Calculated properties

DFT-PBE gives tetragonal Ru2GeHf in P4/mmm a mean Fermi velocity of 2.770 10⁵ m/s, a Drude plasma energy (mean over directions) of 3.146 eV, a Drude plasma energy (in the basal plane) of 3.644 eV, a Drude plasma energy (along c) of 1.768 eV, a resistivity times mean free path, ρλ (mean over directions) of 29.09 10⁻¹⁶ Ω m² and a resistivity times mean free path, ρλ (in the basal plane) of 22.30 10⁻¹⁶ Ω m². DFT-r2SCAN gives hexagonal NbAs in P6_3/mmc a bulk modulus of 156 GPa. As measured, NbAs (tetragonal, I41md) has a bulk modulus of 180 GPa (high-pressure XRD).